Ni₂₆Bi₁₅S₁₆ (Pm) | r2SCAN+rVV10 | volume: 17.6 Å³ per atom
Co₂IrPt (Cmcm) | r²SCAN | volume: 13.1 Å³ per atom
LiSi₃CN₃ (Cmc2₁) | HSE06 | volume: 9.6 Å³ per atom
CsBO2 (R-3c) | r2SCAN+rVV10 | volume: 18.2 Å³ per atom [observed: volume 18.71 Å³/atom (diffraction)]